DFT results

Fe2Ni [P-3m1]; HSE; D(E) averaged from about 0.2 eV below to about 0.2 eV above EF: 0.296 states/eV per atom; spin polarization near the Fermi level: -26.74 %; maximum local spin moment: 3.429 Bohr magnetons
Ba2PtCuAl4 [Amm2]; PBEsol+U+SOC; D(E) averaged from about 0.2 eV below to about 0.2 eV above EF: 0.532 states/eV per atom
In2CoNiSb2 [R3m]; r²SCAN; D(E) averaged from about 0.2 eV below to about 0.2 eV above EF: 0.302 states/eV per atom
Be2SnPbPAs3 [P1]; GGA-PBEsol; D(E) averaged from about 0.2 eV below to about 0.2 eV above EF: 0.031 states/eV per atom
Fe2TeSeS2 [Pm], +1% biaxial strain in the (100) plane; HLE17; D(E) averaged from about 0.2 eV below to about 0.2 eV above EF: 0.178 states/eV per atom
Fe4Pt3Ni2 [C2/m]; GGA-PBEsol; D(E) averaged from about 0.2 eV below to about 0.2 eV above EF: 0.778 states/eV per atom; spin polarization near the Fermi level: -45.54 %; maximum local spin moment: 2.778 Bohr magnetons
NiCo3Ge3Si [R3], -2.4% biaxial strain in the (10-10) plane; r²SCAN; D(E) averaged from about 0.2 eV below to about 0.2 eV above EF: 0.398 states/eV per atom; strain-induced change in total energy: 14.93 meV per atom; mean biaxial stress (tension positive): -8.798 GPa
CaIrAl4Si2 [P4/mmm], +1.2% shear strain between [100] and [001]; LDA; D(E) averaged from about 0.2 eV below to about 0.2 eV above EF: 0.205 states/eV per atom
Co6CAs2 [P-31m], at 10 GPa; GGA-PBEsol; D(E) averaged from about 0.2 eV below to about 0.2 eV above EF: 0.987 states/eV per atom; spin polarization near the Fermi level: -17.42 %; maximum local spin moment: 0.601 Bohr magnetons
Ir2AgZn5 [I4/mmm], -0.5% uniaxial strain along [100]; GGA-PBEsol; D(E) averaged from about 0.2 eV below to about 0.2 eV above EF: 0.366 states/eV per atom; strain-induced change in total energy: 0.217 meV per atom; σ_uniaxial (tensile > 0): -1.012 GPa
Ge2Si2C [Imm2], -2.4% biaxial strain in the (100) plane; GGA-PBEsol; D(E) averaged from about 0.2 eV below to about 0.2 eV above EF: 0.089 states/eV per atom; strain-induced change in total energy: 11.31 meV per atom; mean biaxial stress (tension positive): -4.550 GPa
BaCu2SnGe [I4mm], +2.4% biaxial strain in the (001) plane; r2SCAN+SOC; D(E) averaged from about 0.2 eV below to about 0.2 eV above EF: 0.410 states/eV per atom
SrRhCoSnSi [Imm2]; TM; D(E) averaged from about 0.2 eV below to about 0.2 eV above EF: 0.392 states/eV per atom
RuFe2ZnC [P4/mmm], +3.6% uniaxial strain along [001], other dimensions held; PBEsol+SOC; D(E) averaged from about 0.2 eV below to about 0.2 eV above EF: 0.670 states/eV per atom; maximum local spin moment: 1.912 Bohr magnetons; largest single-atom μ_orb (magnitude): 0.062 Bohr magnetons
Sc2Se [P63mc]; GGA-PBEsol; D(E) averaged from about 0.2 eV below to about 0.2 eV above EF: 1.013 states/eV per atom
TiCu2Al [Fm-3m], on the lattice of TiIr2Al; r²SCAN; D(E) averaged from about 0.2 eV below to about 0.2 eV above EF: 0.414 states/eV per atom; mean Fermi speed: 5.209 10⁵ m/s
In2Ga2SeTe3 [R3m], -2.4% biaxial strain in the (0001) plane; N12 (remark: doubtful); D(E) averaged from about 0.2 eV below to about 0.2 eV above EF: 0.346 states/eV per atom
Ba4PtAg [C2/m]; r2SCAN+rVV10; D(E) averaged from about 0.2 eV below to about 0.2 eV above EF: 0.747 states/eV per atom
Fe5Ga [P4/mmm]; BLYP; D(E) averaged from about 0.2 eV below to about 0.2 eV above EF: 1.087 states/eV per atom; spin polarization near the Fermi level: -20.43 %; maximum local spin moment: 2.365 Bohr magnetons
Ir4Rh5Ni [P4/mmm], -1.5% uniaxial strain along [001]; GGA-PBEsol; D(E) averaged from about 0.2 eV below to about 0.2 eV above EF: 1.222 states/eV per atom; strain-induced change in total energy: 3.238 meV per atom; σ_uniaxial (tensile > 0): -5.086 GPa
TaV2Ge2 [P4/mbm]; GGA-PBEsol; D(E) averaged from about 0.2 eV below to about 0.2 eV above EF: 0.888 states/eV per atom
MnAu3Al [P21/m]; HISS; D(E) averaged from about 0.2 eV below to about 0.2 eV above EF: 0.217 states/eV per atom; spin polarization near the Fermi level: -18.54 %; maximum local spin moment: 4.510 Bohr magnetons
AgAu5Cu [Imm2]; EV93; D(E) averaged from about 0.2 eV below to about 0.2 eV above EF: 0.263 states/eV per atom
2H-NbS2 [P63/mmc]; LDA; D(E) averaged from about 0.2 eV below to about 0.2 eV above EF: 0.880 states/eV per atom; relative energy vs. the R3m polymorph: 5.40 meV per atom
Ru2NiGa2 [I4mm]; revTPSS; D(E) averaged from about 0.2 eV below to about 0.2 eV above EF: 1.246 states/eV per atom
Ta2Te3 [C2/m], -1% biaxial strain in the (001) plane; rev-vdW-DF2; D(E) averaged from about 0.2 eV below to about 0.2 eV above EF: 0.482 states/eV per atom; strain-induced change in total energy: 1.626 meV per atom; mean biaxial stress (tension positive): -0.975 GPa
BaPb [P63/mmc]; optPBE-vdW (remark: doubtful); D(E) averaged from about 0.2 eV below to about 0.2 eV above EF: 1.324 states/eV per atom; mean Fermi speed: 3.419 10⁵ m/s
Pd2NiSi4 [C2/m], +0.8% uniaxial strain along [100]; HSE; D(E) averaged from about 0.2 eV below to about 0.2 eV above EF: 0.265 states/eV per atom; strain-induced change in total energy: 0.304 meV per atom; σ_uniaxial (tensile > 0): 0.741 GPa
Mo2TiSi2C5 [P3m1]; HSE; D(E) averaged from about 0.2 eV below to about 0.2 eV above EF: 0.346 states/eV per atom
Mn3Sn [P63/mmc]; r2SCAN+rVV10; D(E) averaged from about 0.2 eV below to about 0.2 eV above EF: 0.771 states/eV per atom; spin polarization near the Fermi level: -51.26 %; maximum local spin moment: 3.724 Bohr magnetons; vs expt.: ordered moment = 3 μB (for Mn, by neutron diffraction)
Ta4Ir3 [P6/mmm]; HSE; D(E) averaged from about 0.2 eV below to about 0.2 eV above EF: 0.463 states/eV per atom
NiSe2 [P-3m1]; r2SCAN+rVV10; D(E) averaged from about 0.2 eV below to about 0.2 eV above EF: 0.444 states/eV per atom; mean Fermi speed: 4.670 10⁵ m/s; total energy with respect to the pyrite-type structure: -57.62 meV per atom